a Pourbaix diagram (r2SCAN, with tabulated energies of ions and oxides) predicts that Li2PtSi in F-43m (pH: 7) has a Gibbs free energy relative to the stable Pourbaix phases at 0 V and pH 7 of 1.80 eV per atom, a dissolved plus gaseous atom fraction on an O- and H-free basis (pH = 7, E = 0 V) of 75 % and a volume of O-bearing solid corrosion products normalized to the volume of material consumed (pH 7, 0 V) of 0.0.